First-principles data

We ran r²SCAN+D3(BJ) on CSe2 (space group #64) and found that its onset energy of strong light absorption (abs. coeff. 10/μm) is 2.570 eV, its R(589 nm) is 24.36 %, its optical constant n at 589 nm is 2.949, its optical extinction coefficient at a wavelength of 589 nm is 0.000, its optical constant n at 193 nm is 1.336 and its optical extinction coefficient at a wavelength of 193 nm is 0.507.
We ran r2SCAN on Co2MoTi3 (space group #164) and found that its crystallographic density D_x is 7.184 g/cm3, its ⟨d_NN⟩ is 2.572 Å, its a-axis length is 4.268 Å, its c-axis length is 5.237 Å and its average of the 14 shortest interatomic distances from the Co site is 2.782 Å.
We ran BEEF-vdW on CoO2S2Sr2Zn (space group #156) and found that its largest atomic spin magnetic moment is 2.372 μ_B and its median energy of optical excitations is 5.385 eV.
When MoTlOF2 (space group P4/mmm) (P4/mmm order) is calculated with TM, the electronic DOS in a window of about ±0.4 eV centered on the Fermi energy is 0.493 states/eV per atom, the spin polarisation near the Fermi level is -32.11 % and the largest atomic spin magnetic moment is 0.626 μ_B.
We ran r2SCAN on AsMnOSc (space group #129) (parallel spin configuration) and found that its largest atomic spin magnetic moment is 2.140 μ_B.
We ran PET-OMAD-S (machine-learned potential) on HfNb2Pd15Si3 (space group #65) (uniaxial [010] strain of +1.6%, laterally clamped) and found that its energy relative to the unstrained structure is 3.458 meV atom⁻¹ and its uniaxial stress (tension positive) is 4.471 GPa.
When C3Hf4O (space group #65) is calculated with rMS-RPBEl, the heat of formation is -1.41 eV per atom.
When In3B3N4P2 (space group P3m1) (on the lattice of Ga3B3N4P2) is calculated with LDA, the electronic DOS in a window of about ±0.4 eV centered on the Fermi energy is 0.144 states/eV per atom.
We ran r2SCAN on Al3Cu2Pd (space group #123) and found that its heat of formation is -0.45 eV per atom.
When Br6CsGeSb (space group #149) is calculated with MACE-MPA-0 (machine-learned potential), the lowest zone-centre optic mode frequency (negative when imaginary) is -37.64 cm-1.
When PtSe6TiV (space group #8) is calculated with r²SCAN+D3(BJ), the heat of formation is -0.82 eV per atom.
When CuHfInIr (space group #216) is calculated with PBEsol (remark: without LO-TO splitting), the ω_max(Γ) is 165 cm-1.
We ran AM05 on AlAuC2V4 (space group #187) (remark: doubtful: it includes the strain energy of another functional's geometry) and found that its heat of formation is -0.52 eV per atom.
When In6Rh4Sc3Ti3 (space group #38) is calculated with MACE-MPA-0 (machine-learned potential), the polycrystalline shear modulus in the Voigt-Reuss-Hill approximation is 43.91 GPa, the isotropic Young's modulus in the Voigt–Reuss–Hill (VRH) scheme is 115.0 GPa, the ν_H is 0.310, the polycrystalline longitudinal sound velocity is 4.560 km s⁻¹, the speed of sound (shear waves, polycrystal) is 2.394 km s⁻¹ and the θ_D from the mean sound velocity is 300.4 K.
When O6ScTaZr (space group #163) (constrained to the ScTiTaO6 lattice) is calculated with SevenNet-0 (machine-learned potential), the K_0 is 216 GPa.
When Mo4SSe3Te4 (space group Cm) (+2.4% shear strain between [010] and [100]) is calculated with r²SCAN+rVV10, the ⟨d_NN⟩ is 2.564 Å, the minimum first-shell distance around Te is 2.702 Å and the distance from Te to its farthest first-shell neighbor is 2.735 Å.
Experimentally, unstrained C (diamond, Fd-3m) has a band gap of 5.5 eV (bulk). We ran r²SCAN+rVV10 on 3R graphite (C) (under uniaxial strain of -0.75% in the [11-20] direction) and found that its calculated energy gap is 0.00 eV.
We ran PBEsol on AgCoInMg (space group #111) and found that its heat of formation is -0.01 eV per atom.
When cubic CaO3Si perovskite is calculated with PBEsol, the CBM effective mass is 0.39 m₀.
We ran PBEsol on Au3O6Sc (space group #2) (remark: without LO-TO splitting) and found that its ω_max(Γ) is 718 cm-1.
When Co3Mo2Si4 (space group #44) is calculated with PBEsol, the heat of formation is -0.42 eV per atom.
We ran HISS on Fe3Pt2Rh (space group #156) and found that its electronic DOS in a window of about ±0.2 eV centered on the Fermi energy is 0.302 states/eV per atom, its spin polarisation near the Fermi level is -20.28 % and its largest atomic spin magnetic moment is 3.421 μ_B.
We ran PBEsol+D3(BJ) on O3SnSr (space group #74) (under uniaxial strain of +2.4% in the [010] direction) and found that its CBM effective mass is 0.35 m₀.
We ran DD-RSH-CAM on YHCl2 (space group P63/mmc) (-0.5% uniaxial strain along [1-100]) and found that its calculated direct band gap is 6.629 eV.
When LiNaRaSe4Sn (space group #82) (-2.4% isotropic strain within the (001) plane) is calculated with r2SCAN, the onset energy of strong light absorption (abs. coeff. 10/μm) is 3.011 eV, the R(589 nm) is 18.95 %, the optical constant n at 589 nm is 2.542, the optical extinction coefficient at a wavelength of 589 nm is 0.000, the optical constant n at 193 nm is 1.965 and the optical extinction coefficient at a wavelength of 193 nm is 1.699.
When Al3VZr2 (space group #166) (opposite spins on successive (10-10) layers) is calculated with PBEsol, the magnetic moment is 0.00 μB per atom.
We ran PBEsol on AuO6ScSr2 (space group #225) (under 3 GPa) (remark: doubtful) and found that its harmonic average of the effective mass of holes over crystal directions is 2.068 m₀.
When CrOsTa2 (space group #123) is calculated with HSE06 (remark: without LO-TO splitting), the ω_max(Γ) is 308 cm-1.
Measurements on C12H8O2S (C2/c) find a = 10.043, b = 13.844, c = 7.024 Å (single crystal, 173 K, single-crystal X-ray diffraction, on the paper's own axes). When C12H8O2S (space group #15) (under 1 GPa) is calculated with HSE06+D3, the a-axis length is 9.754 Å, the b lattice parameter is 13.57 Å, the c-axis length is 6.775 Å, the crystallographic density D_x is 1.601 g/cm3, the ⟨d_NN⟩ is 1.179 Å and the minimum first-shell distance around O is 1.434 Å.
When CoIn8Sc2 (space group #123) is calculated with HSE06, the electronic DOS in a window of about ±0.4 eV centered on the Fermi energy is 0.359 states/eV per atom, the polycrystalline shear modulus in the Voigt-Reuss-Hill approximation is 32.48 GPa, the isotropic Young's modulus in the Voigt–Reuss–Hill (VRH) scheme is 84.80 GPa, the single-crystal elastic constant C11 is 128.3 GPa, the single-crystal elastic constant C12 is 43.91 GPa and the single-crystal elastic constant C13 is 46.40 GPa.
When O4WZn (P2/c) is measured, the refractive index is 2.19 (single crystal, at 633 nm). When O4WZn (space group #2) is calculated with HSE06+BSE, the binding energy E_b of the lowest-energy direct exciton is 0.543 eV, the energy of the lowest optically active exciton is 3.824 eV and the refractive index at 589 nm including excitonic effects is 2.316.
When BaO8V3 (space group #12) (constrained to the CaV3O8 lattice) is calculated with r2SCAN, the largest atomic spin magnetic moment is 0.897 μ_B.